Computed values

1. AsCuV [P4/nmm]: HSE06 hybrid DFT calculated VBM–CBM gap 0.00 eV
2. BiCsNa2 [Pmmn], at 3 GPa: r2SCAN meta-GGA calculated direct gap Eg,dir 1.006 eV
3. Hg3MgSe2Te2 [Cmm2]: HSE06 hybrid DFT mean atomic volume 31.6 A^3/atom
4. LaRhAs [I41md], -1.5% biaxial strain in the (001) plane: r2SCAN meta-GGA mean atomic volume 21.8 A^3/atom; vs expt.: unstrained LaRhAs (I41md): volume = 21.84 Å³/atom (diffraction)